A 2D form of CdCl2-type CoCl2 (1L) was studied in PBEsol0, where its theoretical band-gap energy equals 4.85 eV. In the lab, CoCl2 (R-3m) shows a band gap of 3.9 eV (film, 1 layer, scanning tunnelling spectroscopy at low temperature).
Within DFT (PBE), neutral V_H (11-fold site) in orthorhombic CaH2 (supercell of 48 atoms) is found to have an average outward movement of the atoms coordinating the defect site of 0.010 Å and a max. displacement of host atoms of 0.068 Å.
Cs5KTe2H2 (space group I4/mmm) was studied in PBE+D3(BJ), where its average electron effective mass equals 0.41 m₀.
Within DFT-LDA, a neutral Si vacancy in beta-Si3N4 (space group P63/m) (28-atom cell) (remark: doubtful: the moment doesn't fit the electron count, so bands are partly filled on this k-mesh) is found to have a net spin magnetic moment per cell of 3.446 Bohr magnetons and a largest on-site spin moment of 0.342 Bohr magnetons.
Ti2CrWC4 (space group R-3m) was studied in PET-OMat-S (machine-learned potential), where its G_VRH equals 158.1 GPa, its Young's modulus E in the Hill approximation equals 393.3 GPa, its elastic stiffness constant C11 equals 467.8 GPa, its elastic stiffness constant C12 equals 147.6 GPa, its elastic stiffness constant C13 equals 160.6 GPa and its elastic stiffness constant C33 equals 428.8 GPa.
Within AM05, Cd5S4Te (space group I-4m2) is found to have an enthalpy of formation of -0.53 eV per atom.
The (010) facet of AuGa (space group Pnma, No. 62) (7.5 Å thick layer) was studied in DFT (r2SCAN) (remark: doubtful), where its electronic density of states near the Fermi level (within about 0.2 eV) equals 0.380 states/eV per atom.
A neutral N interstitial in Hf2ZrCN2 (space group P3m1) (24-atom cell) was studied in DFT (PBEsol), where its electronic density of states near the Fermi level (within about 0.4 eV) equals 0.230 states/eV per atom.
Within PET-OMat-S+D3(BJ) (machine-learned potential), In4AlGaP3As3 (space group Cm, No. 8) is found to have a G_VRH of 31.04 GPa, a Young's modulus E in the Hill approximation of 79.99 GPa, a highest zone-center phonon frequency of the computed cell of 390.0 1/cm, a mixing energy relative to In4Ga2P3As3 and In4Al2P3As3 in the P1 structure of -2.354 meV/atom, a ν_VRH of 0.288 and a HV (empirical estimate) of 4.687 GPa.
Within DFT (PBE), NaYO2 (space group R-3m, No. 166) is found to have an average volume per atom of 14.1 A^3/atom. When NaYO2 (C2/c) is measured, the volume is 13.62 Å³/atom (diffraction).
A 2D form of W4S3O5 was studied in DFT-LDA (remark: doubtful), where its E_vac − E_CBM equals 4.09 eV.
Sc3InGa2N6 (space group Cm, No. 8) was studied in DFT (PBEsol), where its average electron effective mass equals 0.45 m₀.
The (100) facet of RhCuF8 (space group Imm2, No. 44) (9.3 Å thick layer) was studied in DFT (PBEsol), where its largest on-site spin moment equals 1.917 Bohr magnetons.
Within PBE+D3, BaCd (space group Pm-3m, No. 221) is found to have an average volume per atom of 38.2 A^3/atom.
Zr_Cr in rock-salt CrN (space group Fm-3m, No. 225) (1/16 substitution) was studied in SevenNet-0 (machine-learned potential) (remark: not the ground state), where its energy of substitution equals -2.32 eV.
Within DFT (PBE), a 2D form of WMoS3Se (space group Cm, No. 8) (2-layer slab) is found to have a hole conductivity effective mass (directional harmonic mean) of 1.159 m₀.